tetragonal Zn3GaO4 [I-42m], neutral hydrogen interstitial (H_{i}), 32-atom cell by SOGGA -> DOS near EF (about ±0.4 eV) 0.094 states/eV per atom
orthorhombic CuGeO3 [Pmma], 2D sheet, 1 layer by LDA+U (remark: not the ground state) -> magnetic moment 0.20 μB/atom
Rb3CoH6 [Fm-3m] by DFT (r2SCAN) -> average electron effective mass 0.73 m₀
rhombohedral B2PSb [R3m] by rSCAN -> calculated smallest valence-to-conduction band gap at the same k-point 1.661 eV
monoclinic Zr6N5 [C2/m] by PET-MAD-S 1.6 (machine-learned potential) -> wavenumber of the lowest-lying optical phonon at the Brillouin zone centre (negative if imaginary) 155.5 cm⁻¹
Mg2TiCuZn2CdSi2 [Amm2] by rSCAN -> DOS near EF (about ±0.4 eV) 0.299 states/eV per atom
triclinic ordered Sn0.3125Ge0.3125Si0.375 [P1], neutral tin antisite on the germanium site (Sn_{Ge}) (site 1 of 5), 32-atom cell, from the pure elements by DFT (PBEsol) -> ΔEf 0.09 eV
Ga5P4Sb [Cm], neutral Sb-on-Ga antisite (site 4 of 5), 30-atom cell, from the pure elements by MACE-MPA-0 (machine-learned potential) -> ΔEf 1.71 eV
In2GaTe2Se [C2], Cl substituting for Se, 1 in 5 by DFT (PBEsol) -> substitution energy E_sub -0.28 eV
wolframite-type GaTaO4 [P2/c], Hf substituting for Ga, 12.5% Hf by hybrid DFT (HSE06) -> calculated widest band gap in the vicinity of the Fermi level 4.960 eV, calculated HOMO-LUMO energy gap ΔEHL 0.000 eV [expt.: undoped GaTaO4 (P2/c): band gap = 4.61 eV (powder, diffuse reflectance)]
fergusonite YNbO4 [C2/c] by hybrid DFT (HSE06) -> calculated widest band gap in the vicinity of the Fermi level 5.273 eV, calculated HOMO-LUMO energy gap ΔEHL 5.273 eV [expt.: optical gap = 4.4 eV (at an unstated temperature, from Tauc plots of transmittance, on a single crystal)]
trigonal Al2BP2As(11-20) surface [P3m1], 3.7 Å film by DFT (LDA) (remark: doubtful: it includes the strain energy of another functional's geometry) -> E_surf 0.78 J m-2
tetragonal ordered MgS0.8Se0.2(100) surface [I4/mmm], 7.4 Å film by DFT (PBEsol) -> VBM depth below vacuum 4.67 eV
Pu2TaRh9 [P-3m1], (0001) surface, 13.6 Å film by DFT (LDA) -> E_surf 2.18 J m-2
rhombohedral ZnSn2Bi [R3m] by DFT (PBEsol) -> E_f 0.08 eV/atom
rhombohedral KRhSe2(11-20) surface [R-3m], 7.7 Å film by DFT (PBEsol) -> VBM depth below vacuum 3.71 eV
monoclinic La3GaAl4O12 [Cm] by hybrid DFT (HSE06) (remark: doubtful: the cell and its end members may not have kept one structure) -> excess enthalpy over a mechanical mixture of P21/m LaAlO3 and P21/m GaAlO3 41.84 meV per atom
cubic Sr2RuH6(111) surface [Fm-3m], 13.0 Å film by DFT (LDA) -> electron affinity χ 1.16 eV
pyrite-type ZnO2, substitutional magnesium impurity at the zinc site (Mg_{Zn}), 6.25% Mg by DD-RSH-CAM -> calculated widest band gap in the vicinity of the Fermi level 6.702 eV, calculated HOMO-LUMO energy gap ΔEHL 6.702 eV [expt.: ZnO2 (Pa-3): band gap = 4.6 eV (nanostructure, optical absorption)]
rhombohedral ordered In0.5GaAl0.5O3 [R-3], neutral native oxygen interstitial (O_{i}), 40-atom cell, from the pure elements by DFT (r2SCAN) (remark: doubtful: the cells may differ in a second way, such as a distortion that only some of them made, so their differences needn't come from the stated change) -> ΔEf 1.75 eV
tetragonal IrPt3 [P4/nmm] by DFT (PBEsol) -> mean atomic volume 14.8 Å^3/atom
monoclinic ordered MoS1.4Se0.2Te0.4 [Cm] by HSE06+D3(BJ) -> calculated smallest valence-to-conduction band gap at the same k-point 1.858 eV, directional harmonic mean hole mass ⟨1/mh*⟩⁻¹ 0.873 m₀
ZrSi2C3 [Pmm2] by DFT (LDA) -> calculated HOMO-LUMO energy gap ΔEHL 0.039 eV
monoclinic CrClBr2 [C2/m] by LAK -> maximum spin magnetic moment on a single atom 3.003 μB